natisite-type Li<sub>2</sub>TiGeO<sub>5</sub> was studied in DFT (r2SCAN), where its cell volume per atom equals 10.7 Å³ per atom.
As measured, LiFeMoO4Cl (P21/m) has a volume of 15.05 Å³/atom (diffraction). Within r²SCAN+U, LiFeMoO<sub>4</sub>Cl (P2<sub>1</sub>/m) is found to have a cell volume per atom of 15.4 Å³ per atom.
In the lab, K2Ca(CO3)2 (R-3m) shows a volume of 13.76 Å³/atom (diffraction). bütschliite K<sub>2</sub>Ca(CO<sub>3</sub>)<sub>2</sub> was studied in DFT (r2SCAN), where its cell volume per atom equals 13.7 Å³ per atom.
BaAs2O6 (P-31m) was studied in DFT (r2SCAN), where its cell volume per atom equals 13.6 Å³ per atom.
alpha-SrUO<sub>4</sub> was studied in DFT (r2SCAN), where its cell volume per atom equals 13.7 Å³ per atom.
As measured, BAsO4 (P3121) has a volume of 10.25 Å³/atom (diffraction). Within DFT (r2SCAN), quartz-type BAsO4 (P3121) is found to have a cell volume per atom of 10.3 Å³ per atom.
Ba<sub>4</sub>FeRuO<sub>8</sub> (Cmmm) was studied in r²SCAN+U, where its cell volume per atom equals 15.5 Å³ per atom.
Al<sub>10</sub>Si<sub>2</sub>O<sub>19</sub> (Pm) was studied in DFT (r2SCAN), where its cell volume per atom equals 11.2 Å³ per atom.
Experiment gives GaTeCl (Pnnm) a volume of 28.80 Å³/atom (diffraction). Within r²SCAN+rVV10, GaTeCl (Pnnm) is found to have a cell volume per atom of 28.7 Å³ per atom.
Ga2Ti5N3 (R-3m) was studied in DFT (r2SCAN), where its cell volume per atom equals 12.2 Å³ per atom.
In experiments on EuF3 (Pnma), the volume is 12.74 Å³/atom (diffraction). EuF<sub>3</sub> (Pnma) was studied in DFT (r2SCAN), where its cell volume per atom equals 12.7 Å³ per atom.
Within DFT (r2SCAN), Ba<sub>2</sub>Ta<sub>2</sub>O<sub>7</sub> (Cmcm) is found to have a cell volume per atom of 14.8 Å³ per atom.